First-principles data

monoclinic AgCuS2 (P2_1/c, No. 14), under biaxial strain of +0.75% in the (001) plane
functional: PBE
lattice constant a: 5.640 Å
lattice constant b: 4.769 Å
lattice constant c: 6.048 Å
density: 4.925 g/cm³
mean distance to the nearest neighbour: 2.320 Å
shortest distance from S to its first shell of neighbours: 2.274 Å

rhombohedral ordered Cd0.5Zn0.5Se (R-3m, No. 166)
functional: PBE
lattice constant a: 3.919 Å
lattice constant c: 19.37 Å
density: 6.492 g/cm³
mean distance to the nearest neighbour: 2.743 Å

tetragonal LaIrGe3 (I4mm, No. 107)
functional: PBE
lattice constant a: 4.474 Å
lattice constant c: 10.17 Å
density: 8.954 g/cm³
mean distance to the nearest neighbour: 2.610 Å
shortest distance from Ir to its first shell of neighbours: 2.420 Å
longest distance from Ir to its first shell of neighbours: 2.475 Å
experiment: a = 4.434 Å (single crystal, 300 K, single-crystal X-ray diffraction)

BiInSe2Te, sheet
functional: PBEsol
lattice constant a: 4.114 Å
mean distance to the nearest neighbour: 2.831 Å
height between the outermost atoms: 6.952 Å
shortest distance from In to its first shell of neighbours: 2.695 Å
longest distance from In to its first shell of neighbours: 2.695 Å

A-site-ordered perovskite BaLaCo2O6
functional: PBE
lattice constant a: 3.917 Å
lattice constant c: 7.655 Å
density: 6.928 g/cm³
mean distance to the nearest neighbour: 2.091 Å
experiment: a = 3.9, c = 7.716 Å (X-ray powder diffraction)

pyrochlore lutetium titanate (Fd-3m, No. 227)
functional: PBEsol
lattice constant a: 9.918 Å
density: 7.593 g/cm³
mean distance to the nearest neighbour: 1.999 Å
shortest distance from Lu to its first shell of neighbours: 2.147 Å
longest distance from Lu to its first shell of neighbours: 2.402 Å
experiment: a = 10.011 Å, density = 7290 kg/m³

tetragonal Na3SbS4 (sodium thioantimonate) (P-42_1c, No. 114), at p = 3 GPa
functional: LDA
lattice constant a: 6.778 Å
lattice constant c: 6.821 Å
density: 3.381 g/cm³
mean distance to the nearest neighbour: 2.511 Å
mean distance from the Sb site to its 4 nearest neighbours: 2.341 Å

orthorhombic LaMnSi2 (Cmcm, No. 63), under biaxial strain of +1% in the (010) plane
functional: PBEsol
lattice constant a: 4.148 Å
lattice constant b: 17.38 Å
lattice constant c: 4.032 Å
density: 5.713 g/cm³
mean distance to the nearest neighbour: 2.550 Å
shortest distance from Mn to its first shell of neighbours: 2.350 Å
experiment: LaMnSi2 (Cmcm): a = 4.191, b = 17.68, c = 4.073 Å (powder X-ray diffraction, on the paper's own axes)

monoclinic GaAlNAs (Pm, No. 6)
functional: PBEsol
lattice constant a: 5.796 Å
lattice constant b: 3.557 Å
lattice constant c: 6.191 Å
density: 4.831 g/cm³
mean distance to the nearest neighbour: 2.061 Å

orthorhombic CaSrHf2O6 (Pmm2, No. 25)
functional: PBE
lattice constant a: 4.116 Å
lattice constant b: 8.233 Å
lattice constant c: 4.220 Å
density: 6.743 g/cm³
mean distance to the nearest neighbour: 2.143 Å

rhombohedral In4C2Ge (R3m, No. 160), at p = 8 GPa
functional: rev-vdW-DF2
lattice constant a: 3.426 Å
lattice constant c: 37.99 Å
density: 7.172 g/cm³
mean distance to the nearest neighbour: 2.370 Å
shortest distance from C to its first shell of neighbours: 2.128 Å
longest distance from C to its first shell of neighbours: 2.329 Å

orthorhombic LaScO3 (Pnma), -1.5% uniaxial strain along [001]
functional: PBEsol
lattice constant a: 5.796 Å
lattice constant b: 8.075 Å
lattice constant c: 5.554 Å
density: 5.923 g/cm³
mean distance to the nearest neighbour: 2.138 Å
shortest distance from La to its first shell of neighbours: 2.357 Å
experiment: LaScO3 (Pnma): a = 5.794, b = 8.095, c = 5.678 Å (295 K, on the paper's own axes); unstrained LaScO3 (perovskite, Pnma): density = 5.786 g/cm³ (from unit-cell volume)